DFT results

HSE06@PBE gives W2MoO9 in P-3m1 (+3.6% biaxial strain in the (0001) plane) a calculated direct band gap of 2.021 eV.

DFT (PBEsol) gives B2 silver monobromide a volume per atom of 21.4 Å³ per atom. When AgBr (Fm-3m) is measured, the volume is 24.07 Å³/atom (diffraction).

RPBE gives a freestanding sheet of ordered ZrS₁.₂₅Se₀.₇₅ (in-plane strain: +0.8%, biaxial) an electron affinity (EA) of 5.13 eV.

DFT (PBEsol) predicts that Hg3SeTe2 in P-3m1 has a ρ_calc of 10.10 g/cm³, an avg. NN distance rNN of 2.925 Å, an a-axis lattice constant of 4.169 Å, a length of lattice vector c of 10.23 Å and an average distance from the Hg site to its 6 nearest neighbors of 2.951 Å.

DFT-LDA predicts that SiSn in R-3m (remark: without LO-TO splitting) has an ω_max(Γ) of 392 cm-1.

GFN1-xTB (tight binding) predicts that GeSi2 in Cm (+1.5% uniaxial strain along [001]) has an E(ε) − E(0) of 1.395 meV per atom and a stress along the uniaxial loading direction (positive for tension) of 1.329 GPa.

DFT-LDA predicts that Sr₂HfRuO₆ in P4/mbm, tetragonal (-2% (001) biaxial strain) has a DOS within ~0.4 eV of EF of 0.327 states/eV per atom, an E(ε) − E(0) of 13.04 meV per atom and an average in-plane stress (tensile positive) of -8.693 GPa.

r2SCAN meta-GGA predicts that W2MoSi6 in C2/m (+1% biaxial strain in the (010) plane, other dimensions held) has a DOS within ~0.2 eV of EF of 0.074 states/eV per atom, an E(ε) − E(0) of 4.908 meV per atom and an average in-plane stress (tensile positive) of 5.726 GPa.

DFT (PBEsol) predicts that TaNbAsP in Imm2, orthorhombic (+1.5% strain applied along the [100] axis) (remark: doubtful: the k-mesh, or the interpolation on it, may be too coarse) has a DOS within ~0.2 eV of EF of 0.159 states/eV per atom and a mean Fermi velocity ⟨vF⟩ of 3.140 10⁵ m/s.

DFT (PBE) predicts that WCrO₆ in P4/mmm, tetragonal has an E_f of -1.64 eV/atom.

PET-OMat-S+D3(BJ) (machine-learned potential) predicts that BiSbSTe₂ in R3m, rhombohedral has a single-crystal elastic constant C44 of 24.37 GPa.

GFN1-xTB (tight binding) gives a freestanding sheet of niobium(IV) selenide (NbSe₂) (remark: without LO-TO splitting) an ω_max(Γ) of 266 cm-1.

HSE06 hybrid DFT gives HfSnO₄ in P4̄m2, tetragonal (pressure: 15 GPa) a calculated direct band gap of 4.014 eV.

PET-OMat-S+D3(BJ) (machine-learned potential) predicts that ferroelectric LiNbO3 in R3c (-0.8% uniaxial strain along [0001]) has a volume per atom of 10.7 Å³ per atom. In the lab, unstrained LiNbO3 (R3c) shows a volume of 10.62 Å³/atom (293 K, diffraction).

DFT (PBEsol) predicts that YAlN₂ in R3̄m, rhombohedral (pressure: 12 GPa) has a harmonic mean of the directional hole effective masses of 0.448 mₑ.

r²SCAN+D3(BJ) gives WMoS₃Se in Cm, monoclinic (+0.75% (100) biaxial strain) a CBM effective mass of 0.57 mₑ.

DFT (PBEsol) predicts that a freestanding sheet of TaWS₂Se₂ has an avg. NN distance rNN of 2.457 Å, a vertical height h between the lowest and highest atoms of 3.237 Å, an a-axis lattice constant of 3.295 Å, a lattice parameter b of 5.718 Å and an average distance from the Ta site to its 6 nearest neighbors of 2.506 Å.

SevenNet-l3i5 (machine-learned potential) gives MnFe₂Pd₂Ni₇ in Pmm2, orthorhombic (+0.8% strain applied along the [010] axis) a volume per atom of 12.0 Å³ per atom.

DFT-LDA gives PbSnO2 in P4mm (+0.5% uniaxial strain along [110]) a volume per atom of 18.0 Å³ per atom.

SCAN predicts that GaAlP2 in F-43m (remark: doubtful: it includes the strain energy of another functional's geometry) has an energy relative to the R3m ordering of 0.022 meV per atom.

DFT (PBE) gives Mg₂HgSeTe₂ in I4̄m2, tetragonal ((001) in-plane biaxial strain of +3.6%, no out-of-plane cell relaxation) a calculated direct band gap of 0.566 eV.

PET-MAD-S 1.6 (machine-learned potential) gives Heusler TiAlRu₂ in Fm3̄m, cubic a compression modulus of 191 GPa.

HSE06@PBE gives LiBaBi in P6̄2m, hexagonal (+2% strain applied along the [0001] axis) a calculated Eg of 1.12 eV.

SevenNet-0 (machine-learned potential) gives LuRu₂Si₂ in I4/mmm, tetragonal (lattice parameters set to LaRu₂Si₂ values) a lowest Γ-point phonon frequency excluding acoustic modes (imaginary reported as negative) of -40.77 cm-1.

DFT (PBEsol) gives epsilon-titanium(II) hydride in I4/mmm, tetragonal a Debye temperature from elastic wave velocities of 449.8 K.

r2SCAN meta-GGA predicts that titanium orthosilicate (TiSiO₄) in P2, monoclinic (-1.2% strain applied along the [010] axis) (remark: doubtful) has a harmonic mean of the directional hole effective masses of 2.161 mₑ.

SevenNet-l3i5 (machine-learned potential) predicts that ScGaO₃ in R32, rhombohedral has a compression modulus of 181 GPa.

r2SCAN meta-GGA gives a sheet of In2TeSe (+2.25% biaxial strain in its plane) a lowest Γ-point phonon frequency excluding acoustic modes (imaginary reported as negative) of 35.23 cm-1.

MACE-MPA-0 (machine-learned potential) gives Mg₃Zn₄O₇ in Cm, monoclinic (Cm atomic arrangement with 52% mixed pairs) a volume per atom of 12.3 Å³ per atom.

DFT (PBE) predicts that titanium nickelide (TiNi) in Pmma, orthorhombic (pressure: 9 GPa) has a calculated Eg of 0.00 eV. Experiment gives TiNi (austenite, Pm-3m) at ambient pressure a band gap of 0 eV (metallic, no gap).

DFT (PBE) gives ordered In₀.₅Ga₀.₅P in P4̄m2, tetragonal (lattice parameters set to InGaAs₂ values) a calculated direct band gap of 0.306 eV. In the lab, unstrained In0.5Ga0.5P (alloy, F-43m) shows a band gap of 1.9 eV (298 K, direct, random alloy (disordered Ga/In)).

MACE-MPA-0 (machine-learned potential) predicts that Mg₃PdCu₈ in P4̄m2, tetragonal (remark: without LO-TO splitting) has an ω_max(Γ) of 298 cm-1.